DFT results

YFe6Ga6 (Immm), neutral Y-on-Fe antisite (site 2 of 2), 26-atom cell, from the pure elements | GGA-PBEsol | E_f: 2.63 eV
Au8 Cu2 Mn1, film with its surfaces parallel to the (110) planes, ca. 8 Å thick, in the ordered crystal's own setting, outermost Au sites occupied by Hg | r2SCAN meta-GGA (remark: doubtful) | spin polarization near the Fermi level: 16.56 %
In1 O6 Y3 (R-3, rhombohedral), Si at the In position (site 2 of 2), 1/4 substitution | r2SCAN meta-GGA | calculated width of the largest electronic gap close to EF: 3.664 eV | calculated electronic gap between occupied and empty levels: 0.000 eV; vs expt.: Y1.5In0.5O3 (alloy, Ia-3): band gap 4.7 eV (film, UV-vis transmission)
K2SrThSe4 (P2/m), neutral Se vacancy (next to 3 K, 1 Sr and 2 Th), 32-atom cell, from the pure elements | DFT-LDA (remark: doubtful: it includes the strain energy of another functional's geometry) | E_f: 4.72 eV